PbTi2SnO6 in P4/mmm was studied in GGA-PBEsol, where its lattice constant a equals 3.907 Å, its lattice constant c equals 7.813 Å, its density equals 7.207 g/cm³, its mean distance to the nearest neighbour equals 2.112 Å, its shortest distance from Sn to its first shell of neighbours equals 2.749 Å and its longest distance from Sn to its first shell of neighbours equals 2.763 Å. Within GGA-PBEsol, ordered In0.75Sc0.25N in P3m1 (on the lattice of In3AlN4) is found to have a hole mass (harmonic mean over directions) of 0.340 m_e, a shear modulus (Hill average) of 45.75 GPa, a Young's modulus (Hill average) of 126.7 GPa, an elastic constant C11 of 256.4 GPa and an elastic constant C12 of 161.3 GPa. ordered KCl0.75Br0.25 in Pmmm (-1.2% biaxial strain in the (010) plane) was studied in HSE06@PBE, where its computed band gap equals 6.0 eV. Within r²SCAN, TiNbO4 in Pmma (-2.25% uniaxial strain along [010]) is found to have a volume of 18 Å³ per atom. Within LDA, ThPt2Si2 in I4/mmm (-3.6% biaxial strain in the (100) plane) is found to have a volume of 17 Å³ per atom. BiS2 in C2/m (-1.6% uniaxial strain along [100]) was studied in GGA-PBEsol, where its longest distance from S to its first shell of neighbours equals 2.810 Å and its mean transverse strain equals 0.619 %. ZrMoSi2 in Pmm2 (on the lattice of TiMoSi2) was studied in r²SCAN, where its density of states within about 0.2 eV of the Fermi level equals 0.389 states/eV per atom and its mean Fermi velocity equals 6.352 10⁵ m/s. delafossite CuRhO2 in R-3m was studied in GW (G0W0@PBE), where its computed band gap equals 1.5 eV. In the lab, CuRhO2 (R-3m) shows an optical gap of 1.9 eV (roughly, at an unstated temperature, by diffuse reflectance, on a powder).